Computed values

| Formula | Space group | System | Theory | Remark | Result | lab value |
|---|---|---|---|---|---|---|
| PdNiGeSi | Pmn21 | - | PET-OMat-S (machine-learned potential) | - | cell volume per atom 14.4 Å^3/atom | - |
| γ-GaSe | R3m | - | PBE+D3(BJ) | - | cell volume per atom 24.5 Å^3/atom | GaSe (P63/mmc): volume = 24.24 Å³/atom (diffraction) |
| GaAlP2 | Pmn21 | (100) face, 3.8 Å thick film | rSCAN | - | E_vac − E_CBM 3.81 eV | - |
| Hf2TiCN2 | I4/mmm | (001) face, 20.6 Å thick film | LDA | doubtful: it includes the strain energy of another functional's geometry | E_surf 1.39 J/m^2 | - |